{"formula": "Cs2ZnGe3Se8", "sg": "P2_12_12_1, No. 19", "experimental value": "volume 30.14 Å³/atom (293 K, diffraction)", "xc": "BLYP", "remark": "it relaxed far from the starting structure", "cell volume per atom [Å3/atom]": 38.5}
{"formula": "CsIO3", "sg": "R3m, No. 160", "experimental value": "a = 6.605 Å", "xc": "PBEsol", "a-axis length [Å]": 6.519, "c-axis lattice parameter [Å]": 8.016}
{"formula": "hcp Ho", "experimental value": "shear modulus 26.7 GPa (hcp), Young's modulus 64.8 GPa (hexagonal), Poisson's ratio 0.237 (hcp), C11 76.5 GPa (hexagonal, single crystal, 298 K), C12 26 GPa (α, hcp, single crystal, 300 K, adiabatic), C13 21 GPa (295 K, measured values compiled by Hearmon)", "xc": "r2SCAN+rVV10", "G (polycrystalline average) [GPa]": 31.3, "tensile modulus (isotropic) [GPa]": 75.9, "isotropic Poisson's ratio": 0.213, "C11 [GPa]": 89.1, "C12 [GPa]": 30.3, "C13 [GPa]": 17.0}
{"formula": "9R-BaRuO3", "sg": "R-3m, No. 166", "xc": "HSEsol", "spin moment at the Ru site [Bohr magnetons]": 1.15}
{"formula": "Li2WO3(TeO3)", "sg": "P2_1/c, No. 14", "experimental value": "volume 12.21 Å³/atom (293 K, diffraction)", "xc": "optB86b-vdW", "cell volume per atom [Å3/atom]": 12.1}
{"formula": "cerium copper silicide CeCu2Si2", "sg": "I4/mmm, No. 139", "experimental value": "a = 4.1, c = 9.94 Å (ThCr2Si2 type)", "xc": "BLYP", "a-axis length [Å]": 4.172, "c-axis lattice parameter [Å]": 10.035}
{"formula": "Ca10Ge16B6O51", "sg": "Pba2", "xc": "PBE+D3", "cell volume per atom [Å3/atom]": 11.5}
{"formula": "lead oxide Pb2O3", "sg": "P2_1/c, No. 14", "experimental value": "volume 15.28 Å³/atom (diffraction)", "xc": "HSEsol", "cell volume per atom [Å3/atom]": 15.1}
{"formula": "Mn2Al3Si3O11(OH)3", "sg": "P2_1/m, No. 11", "xc": "optB88-vdW", "a-axis length [Å]": 8.691, "unit cell dimension b [Å]": 5.784, "c-axis lattice parameter [Å]": 9.726, "beta [deg]": 109.10}
{"formula": "NaClO3", "sg": "P213", "experimental value": "volume 14.18 Å³/atom (diffraction)", "xc": "optB86b-vdW", "cell volume per atom [Å3/atom]": 14.1}
{"formula": "beryllonite (NaBePO4)", "sg": "P2_1/c, No. 14", "xc": "revPBE+D3", "optical dielectric constant": 2.53}
{"formula": "LiNiPO4", "sg": "Pnma, No. 62", "xc": "rVV10", "remark": "in its own antiferromagnetic order", "magnetic moment [Bohr magnetons per atom]": 0.00}
{"formula": "potassium silver vanadium sulfide K2AgVS4", "sg": "Fddd, No. 70", "xc": "vdW-DF3-opt2", "formation energy [eV per atom]": -1.00}
{"formula": "α-Na2MoO4", "experimental value": "static permittivity 4.1 (α, ceramic, at 13.394 GHz, sintered at 660 °C)", "xc": "r2SCAN+D3", "static ε_r": 5.7}
{"formula": "MgTe2O5", "sg": "Pbcn, No. 60", "experimental value": "static permittivity 10.5 (ceramic, at 5.3 GHz)", "xc": "PBEsol", "static ε_r": 16.2}
{"formula": "1T-ZrSe2", "xc": "HSE06+D3", "remark": "the highest polar mode's", "ω_TO(Γ) [1/cm]": 268}
{"formula": "zinc-blende GaN", "experimental value": "zone-centre TO phonon 555 cm⁻¹ (zincblende, 298 K, Raman)", "xc": "PBE", "ω_TO(Γ) [1/cm]": 517}
{"formula": "Heusler alloy Ru2TiGe", "xc": "PBE+D3", "cell volume per atom [Å3/atom]": 13.6}
{"formula": "cubic Hf3N4", "experimental value": "band gap 1.8 eV (cubic (c-Hf3N4))", "xc": "BLYP", "calculated electronic band gap [eV]": 1.21}
{"formula": "Cd3As2", "sg": "I41/acd", "experimental value": "a = 12.633, c = 25.427 Å (100 K, diffraction)", "xc": "r2SCAN+rVV10", "a-axis length [Å]": 12.651, "c-axis lattice parameter [Å]": 25.489}
{"formula": "A15 Cr3Ir", "xc": "r2SCAN", "spin moment at the Cr site [Bohr magnetons]": 2.04}
{"formula": "KNO3 phase II", "experimental value": "volume 15.96 Å³/atom (298 K, diffraction)", "xc": "LDA", "cell volume per atom [Å3/atom]": 14.0}
{"formula": "beta-LiGaO2", "xc": "r2SCAN+D4", "formation energy [eV per atom]": -2.25}
{"formula": "BaB6", "sg": "Pm-3m", "experimental value": "formation enthalpy -79.6 kcal/mol (298 K)", "xc": "r2SCAN", "formation energy [eV per atom]": -0.51}
{"formula": "α-KHF2", "sg": "I4/mcm", "experimental value": "a = 5.67, c = 6.81 Å (tetragonal)", "xc": "PBE", "a-axis length [Å]": 5.749, "c-axis lattice parameter [Å]": 6.925}
{"formula": "low-temperature GeS2", "sg": "Fdd2, No. 43", "xc": "B3LYP", "remark": "it relaxed far from the starting structure", "calculated minimum vertical gap between the valence and conduction bands [eV]": 3.57}
{"formula": "strontium tin selenide SrSn2Se4", "sg": "Fdd2, No. 43", "experimental value": "volume 28.99 Å³/atom (293 K, diffraction)", "xc": "HSE06+D3", "remark": "it relaxed far from the starting structure", "cell volume per atom [Å3/atom]": 28.1}
{"formula": "thallium tantalum sulfide Tl4Ta2S11", "sg": "P-1, No. 2", "experimental value": "volume 25.74 Å³/atom (diffraction)", "xc": "PBEsol", "cell volume per atom [Å3/atom]": 25.1}
{"formula": "chalcopyrite AgGaS2", "sg": "I-42d", "experimental value": "formation enthalpy -302.8 kJ/mol, or -0.7846 eV/atom (298 K, EMF)", "xc": "HSE06+D3", "formation energy [eV per atom]": -0.63}
{"formula": "HoRh2", "sg": "Fd-3m", "experimental value": "volume 17.06 Å³/atom (diffraction)", "xc": "optB86b-vdW", "cell volume per atom [Å3/atom]": 17.3}
{"formula": "barium cobalt tungsten oxide Ba2CoWO6", "sg": "Fm-3m, No. 225", "experimental value": "Ba(Co0.5W0.5)O3 (alloy, Fm-3m): static permittivity 19 (ceramic, at microwave frequency)", "xc": "RPBE", "static ε_r": 38.4}
{"formula": "sodium boride NaB15", "sg": "Imma, No. 74", "xc": "B3LYP", "formation energy [eV per atom]": -0.10}